NaAlSi (space group P4/nmm) was studied in r2SCAN, where its density of electronic states g(E) within roughly 0.4 eV on either side of the Fermi level equals 0.104 states/eV per atom. In the lab, MnPt3 (Pm-3m) shows a volume of 14.83 Å³/atom (diffraction). Cu3Au-type MnPt3 was studied in PET-OMat-S (machine-learned potential), where its mean atomic volume equals 15.1 Å³/atom. In experiments on MoS2 (P63/mmc), the electron affinity is 4 eV. Within PBE+D3(BJ), a 2D sheet of 3R-MoS2 (space group R3m) (2-layer slab) (remark: doubtful) is found to have an electron affinity of 4.11 eV. In2AlPAs2 (space group Imm2) was studied in MACE-MPA-0 (machine-learned potential) (remark: without LO-TO splitting), where its top zone-centre optical mode equals 371 cm⁻¹. Within PBEsol, ZrTiGe2Si2 (space group C2) is found to have a ΔEf of -0.58 eV per atom. As measured, bulk SiC (cubic, F-43m) has a smallest direct gap of 6.0 eV (300 K). A (10-10) slab of wurtzite SiC (d_slab = 10.7 Å, hydrogen termination) was studied in HSE06@PBE, where its theoretical minimum direct energy gap equals 4.030 eV. Measurements on NiSi (Pnma) find a work function of 4.84 eV. The (001) surface of B20 NiSi (space group P213) (4.5 Å film) was studied in r2SCAN, where its vacuum work function equals 4.79 eV. Within PBEsol, a (11-20) slab of Ge2SbAuTe5 (space group P3m1) (6.4 Å slab) is found to have a nearest-neighbor distance averaged over all atoms of 2.716 Å, a slab thickness between the outermost nuclei of 4.325 Å and a shortest interatomic distance d_min of 2.603 Å. Within PBEsol, a sheet of Zr3PtSeS7 (remark: doubtful: it includes the strain energy of another functional's geometry) is found to have a mixing energy relative to isostructural Pt4SeS7 and Zr4SeS7 sheets of 70.06 meV per atom. A (100) slab of TiSi (space group Cmmm) (5.5 Å slab) was studied in r2SCAN (remark: doubtful: it includes the strain energy of another functional's geometry), where its surface formation energy equals 1.73 J m⁻². Within PBEsol, Li2TaNbO6 (space group R3) is found to have a theoretical band gap of 3.54 eV. Within AM05, TlInPb2I6 (space group Amm2) is found to have a ΔEf of -0.66 eV per atom.